First-principles data

| Crystal | Space group | measured | Functional | Result |
|---|---|---|---|---|
| SnZrS₄ | P-3m1, No. 164 | - | HSE06 | theoretical least direct gap 2.43 eV |
| CoMoB | Pnma, No. 62 | - | time-dependent r2SCAN | main peak of electron energy loss by TDDFT 26.7 eV |
| CrP₂H | R-3m, No. 166 | - | r2SCAN+rVV10 | theoretical band gap 0.58 eV |
| CdGa4Bi4S | R3m | - | r2SCAN+rVV10 | formation energy -0.14 eV/atom |
| LuAlC | Cmcm | - | phonons alone in PBEsol, at 300 K | mean free path of electrons at 300 K 24.1 nm |
| t-Na₃SbS₄ | - | volume = 23.39 Å³/atom (diffraction) | r2SCAN | volume 23.3 Å³/atom |
| LaCdAsI2 | R3m | - | r2SCAN+rVV10 | electron effective mass 1.31 m_e |
| SnAu₃Li₂ | P-3m1, No. 164 | - | r2SCAN | logarithmic mean energy of the phonons that couple in r2SCAN 5.9 meV; London penetration depth without defects in r2SCAN 38 nm; coherence length without defects in r2SCAN 538 nm; spread of the superconducting gap over the Fermi surface in r2SCAN 27 %; product of λ and the phonons' mean square energy in r2SCAN 91 meV² |
| GaZnMgLi | F-43m, No. 216 | - | PBE | formation energy -0.16 eV/atom |
| Ba2P2TeO9 | P-1 | - | r2SCAN | magnetic moment 0.00 μB/atom |
| Pd₆Ca₅Ge₆ | Im-3m, No. 229 | - | a learned potential, quasi-harmonic to first order, on a structure that the potential relaxed and DFT didn't | mean linear thermal expansion at 300 K by a learned potential 13.1 10⁻⁶/K; mean linear thermal expansion from 300 to 1000 K by a learned potential 13.5 10⁻⁶/K; mean Grüneisen parameter at 300 K by a learned potential 1.57; thermal pressure coefficient at 300 K by a learned potential 3.16 MPa/K; thermal expansion along a at 300 K by a learned potential 13.1 10⁻⁶/K; thermal expansion along b at 300 K by a learned potential 13.1 10⁻⁶/K |
| InCaSe₂ | P4/nmm, No. 129 | - | PBEsol | magnetic moment 0.00 μB/atom |